Simulation summary

Within HSE06 hybrid DFT, β-dicalcium silicate is found to have a magnetic moment per atom of 0.00 Bohr magnetons per atom.
rhombohedral Be<sub>2</sub>La<sub>2</sub>MgO<sub>6</sub> [R-3m] was studied in HSE06 hybrid DFT, where its computed energy gap equals 4.82 eV.
rhombohedral ferric chloride (FeCl<sub>3</sub>) [R-3c] was studied in r²SCAN+U+rVV10, where its maximal altermagnetic spin-splitting energy equals 0.23 eV, its mean altermagnetic band splitting equals 0.031 eV and its altermagnetic (AM) stabilisation energy ΔE = min(E<sub>non</sub>-AM) − min(E<sub>AM</sub>) equals 36.0 meV per magnetic atom.
Within r2SCAN meta-GGA, cubic Ir<sub>7</sub>Sc<sub>4</sub>Si<sub>6</sub> [Im-3m] is found to have a volume per atom of 15.2 Å3/atom.
rhombohedral AgO<sub>3</sub>Os [R-3c] was studied in r2SCAN meta-GGA, where its magnetic moment per atom equals 0.00 Bohr magnetons per atom.
rhombohedral barium zirconium borate (BaZr(BO<sub>3</sub>)<sub>2</sub>) [R-3] was studied in DFT (PBE), where its volume per atom equals 13.5 Å3/atom. Measurements on BaZr(BO3)2 (R3c) find a volume of 13.07 Å³/atom (diffraction).
Within DFT (PBE), V3N2 [R-3] is found to have a modulus of elasticity in shear of 138.6 GPa and an E-modulus of 351 GPa.
Within G0W0 with the Bethe-Salpeter equation (from r²SCAN), tetragonal CaCl<sub>4</sub>Cs<sub>2</sub> [I4/mmm] is found to have a computed E<sub>g</sub>^opt (G0W0+BSE) of 7.25 eV, a lowest direct exciton energy (G0W0+BSE) of 7.35 eV and a computed binding energy of the exciton associated with the optical gap of 1.05 eV.
Cs2HgO2 [I4/mmm] was studied in HSE06 hybrid DFT, where its computed direct gap E<sub>g</sub>^dir equals 3.59 eV.
trigonal Eu<sub>2</sub>F<sub>2</sub>HI [P-3m1] was studied in r2SCAN meta-GGA, where its volume per atom equals 20.0 Å3/atom.
Suzuki-type Cl<sub>8</sub>FeNa<sub>6</sub> was studied in r²SCAN+rVV10, where its magnetic moment per atom equals 0.00 Bohr magnetons per atom.
Within r²SCAN+rVV10, BaHfSe3 [Pnma] is found to have a mass density of 6.65 g/cm³, a decomposition energy ΔE<sub>d</sub> (compound minus competing phases) of 30 meV per atom and a cohesive energy of the solid of 5.32 eV/atom.
LiGd2ZnAl2 [C2/m] was studied in r2SCAN meta-GGA, where its volume per atom equals 20.4 Å3/atom.
U2SiN4 [I4/mmm] was studied in r2SCAN meta-GGA, where its mass density equals 11.57 g/cm³, its decomposition energy ΔE<sub>d</sub> (compound minus competing phases) equals 182 meV per atom, its cohesive energy of the solid equals 6.30 eV/atom and its DOS at the Fermi level equals 0.36 per eV per atom.
tetragonal Au<sub>2</sub>MgSn<sub>2</sub>Zr [I-42d] was studied in DFT (PBE), where its formation enthalpy equals -0.49 eV/atom.
rhombohedral B<sub>6</sub>FeV<sub>2</sub> [R-3m] was studied in r2SCAN meta-GGA, where its volume per atom equals 7.8 Å3/atom.
Within r²SCAN+rVV10, monoclinic AgRbTe<sub>3</sub>Ti [P2<sub>1</sub>/m] is found to have a bulk modulus B of 28 GPa.
Within r²SCAN+rVV10, tetragonal Br<sub>2</sub>Co<sub>5</sub>S<sub>4</sub> [P-4m2] is found to have a volume per atom of 20.1 Å3/atom.
Within r2SCAN meta-GGA, orthorhombic N<sub>4</sub>ThTi<sub>2</sub> [Pbcn] is found to have a mass density of 6.99 g/cm³, a decomposition energy ΔE<sub>d</sub> (compound minus competing phases) of 31 meV per atom and a cohesive energy of the solid of 6.65 eV/atom.
Y2ScB4N [R3m] was studied in r2SCAN meta-GGA, where its mass density equals 4.87 g/cm³, its decomposition energy ΔE<sub>d</sub> (compound minus competing phases) equals 72 meV per atom, its cohesive energy of the solid equals 6.22 eV/atom and its DOS at the Fermi level equals 0.24 per eV per atom.
Within r²SCANh, half-Heusler lithium zinc phosphide is found to have a formation enthalpy of -0.68 eV/atom.
orthorhombic B<sub>2</sub>IrOs<sub>2</sub>Pa [Cmmm] was studied in DFT (PBEsol), where its formation enthalpy equals -0.53 eV/atom.
Within DFT (PBE), MgRhGa2 [Fm-3m] is found to have a volume per atom of 15.5 Å3/atom.
monoclinic Cl<sub>6</sub>MnZr<sub>2</sub> [C2/m] was studied in r²SCAN+U, where its magnetic moment per atom equals 0.00 Bohr magnetons per atom.
Within PET-OMat corrected by r²SCAN, by classical dynamics at 300 K, tetragonal neodymium arsenate (NdAsO<sub>4</sub>) [I4<sub>1</sub>/amd] (temperature: 1200) is found to have a linear thermal expansion coefficient at room temperature from molecular dynamics with a DFT-corrected potential of 5.1 ppm/K.
Within r²SCAN+rVV10, rhombohedral AlGeSe [R-3m] (remark: the crystal is unstable) is found to have an energy cost of selenium loss to the elemental solid of 1.73 eV per Se atom.
tetragonal BeGdSi [I4<sub>1</sub>md] was studied in r2SCAN meta-GGA, where its bulk modulus B equals 93 GPa.
NbO [P-6m2] was studied in DFT (PBE), where its magnetic moment per atom equals 0.00 Bohr magnetons per atom.
tetragonal EuGe<sub>2</sub>Ru<sub>2</sub> [I4/mmm] was studied in r2SCAN meta-GGA, where its magnetic moment per atom equals 1.39 Bohr magnetons per atom.
cubic germanium dioxide (GeO<sub>2</sub>) [I2<sub>1</sub>3] was studied in HSE06 hybrid DFT, where its computed energy gap equals 5.67 eV. In experiments on GeO2 (rutile, P42/mnm), the optical gap is 5.35 eV (direct-allowed transition).
K3Fe2Cl9 [C2] was studied in r²SCAN+U+rVV10, where its mass density equals 2.66 g/cm³ and its decomposition energy ΔE<sub>d</sub> (compound minus competing phases) equals 20 meV per atom.
Within G0W0 with the Bethe-Salpeter equation (from r²SCAN), monoclinic Ca<sub>2</sub>O<sub>8</sub>Ti<sub>3</sub> [C2/m] (remark: estimated for the indirect exciton, with the direct one at 4.19 eV) is found to have a computed E<sub>g</sub>^opt (G0W0+BSE) of 4.01 eV.